| Crystal | Symmetry | Case | experiment | Theory | Remark | Result |
|---|---|---|---|---|---|---|
| monoclinic FeTeO<sub>3</sub>F(001) slab | P2<sub>1</sub>/c | 18.5 Å thick layer | - | HSE06 hybrid DFT | not the ground state | ionization potential 6.73 eV |
| tetragonal Y<sub>2</sub>Pd<sub>2</sub>In(100) slab | P4/mbm | 15.3 Å thick layer | - | HISS | doubtful | density of states within about 0.2 eV of the Fermi level 0.449 states/eV per atom |
| 1T-ZrTe<sub>2</sub> | - | Ti<sub>Zr</sub> center, 1-in-9 replacement | - | HSE06+D3(BJ) | - | density of states within about 0.4 eV of the Fermi level 0.189 states/eV per atom |
| orthorhombic Sr<sub>3</sub>Cu<sub>2</sub>O<sub>5</sub> | Immm | - | - | DFT-LDA | - | density of states within about 0.4 eV of the Fermi level 0.198 states/eV per atom |
| tetragonal PdIn<sub>4</sub> | P4/nbm | - | - | DFT (PBEsol) | - | formation energy -0.22 eV per atom |
| hexagonal Ga<sub>3</sub>P<sub>2</sub>As | P6<sub>3</sub>mc | Hg<sub>Ga</sub> center (next to 1 As and 3 P), 1-in-24 replacement | - | TASK | doubtful: the moment doesn't fit the electron count, so bands are partly filled on this k-mesh | theoretical widest gap near the Fermi level 1.637 eV; theoretical gap between filled and empty levels 0.000 eV |
| palmierite-type Sr<sub>3</sub>V<sub>2</sub>O<sub>8</sub> | - | - | band gap = 3.45 eV (powder, 295 K, UV-visible diffuse reflectance) | HSE06 hybrid DFT | - | theoretical widest gap near the Fermi level 5.287 eV; theoretical gap between filled and empty levels 5.287 eV |
| rhombohedral Y<sub>8</sub>As<sub>3</sub>PS<sub>3</sub> | R-3m | P<sub>i</sub> (q = 0) center, 30-atom host supercell, chemical potentials taken from the elemental phases | - | r2SCAN meta-GGA | - | formation energy -4.13 eV |
| Al3PAs2 | C2 | (100) surface, 11.9 Å film | - | optPBE-vdW | - | electron affinity 4.45 eV |
| orthorhombic InGa<sub>2</sub>As<sub>3</sub> | C222<sub>1</sub> | Mg<sub>In</sub> center, 1-in-4 replacement | - | r2SCAN meta-GGA | - | substitution energy 0.17 eV |
| HfTiP | P31m | Zr substituting for Hf, 1 in 9 | - | r²SCAN+rVV10 | - | density of states within about 0.4 eV of the Fermi level 0.793 states/eV per atom |
| TiMnIrZn | - | (110)-oriented slab, thickness ≈ 8 Å | - | DFT (PBEsol) | - | work function 4.62 eV |